AuCuSn2 (P-3m1), -1.2% uniaxial strain along [0001] by GGA-PBEsol (remark: without LO-TO splitting) -> highest zone-center phonon 224 cm⁻¹
CsCl-type AgCd by PET-MAD-S 1.6 (machine-learned potential) (remark: without LO-TO splitting) -> highest zone-center phonon 128 cm⁻¹
NiHfSi4 (P2/c) by MACE-MPA-0 (machine-learned potential) (remark: without LO-TO splitting) -> highest zone-center phonon 360 cm⁻¹
GeSi5 (P3m1), +2.25% biaxial strain in the (0001) plane, other dimensions held by PET-OMat-S (machine-learned potential) (remark: without LO-TO splitting) -> highest zone-center phonon 479 cm⁻¹
hcp rhenium, (11-20) in-plane biaxial strain of +3% by EAM (force field) (remark: without LO-TO splitting) -> highest zone-center phonon 230 cm⁻¹
ZrSnO3 (P4mm) by GGA-PBEsol (remark: without LO-TO splitting) -> highest zone-center phonon 588 cm⁻¹
lithium hexafluorostannate (Li2SnF6) (P-31m), uniaxial [11-20] strain of +0.5% by GGA-PBE (remark: without LO-TO splitting) -> highest zone-center phonon 530 cm⁻¹
Fe2CoCu (Cmmm) by MACE-MPA-0 (machine-learned potential) (remark: without LO-TO splitting) -> highest zone-center phonon 269 cm⁻¹
SrSbFeMnO6 (R3) by PET-OMat-S (machine-learned potential) (remark: without LO-TO splitting) -> highest zone-center phonon 590 cm⁻¹
Mg3CdZn2O6 (Cm) by MACE-MPA-0 (machine-learned potential) (remark: without LO-TO splitting) -> highest zone-center phonon 573 cm⁻¹
skutterudite rhodium triantimonide by GGA-PBE (remark: without LO-TO splitting) -> highest zone-center phonon 219 cm⁻¹
Co2Mn (P-3m1), P = 2.5 GPa by MEAM (force field) (remark: without LO-TO splitting) -> highest zone-center phonon 245 cm⁻¹
ω-titanium, +3% biaxial strain in (10-10), no Poisson relaxation by PET-OMAD-S (machine-learned potential) (remark: without LO-TO splitting) -> highest zone-center phonon 192 cm⁻¹
zinc selenide (ZnSe) by GGA-PBEsol (remark: without LO-TO splitting) -> highest zone-center phonon 210 cm⁻¹; vs experiment: highest zone-centre phonon = 205 cm⁻¹ (zinc blende, powder, 300 K, Raman scattering)
ordered Zr0.75Hf0.25O2 (P-4m2) by MACE-MPA-0 (machine-learned potential) (remark: without LO-TO splitting) -> highest zone-center phonon 660 cm⁻¹
tin ditelluride (SnTe2) (Fd-3m) by PET-OMat-S (machine-learned potential) (remark: without LO-TO splitting) -> highest zone-center phonon 153 cm⁻¹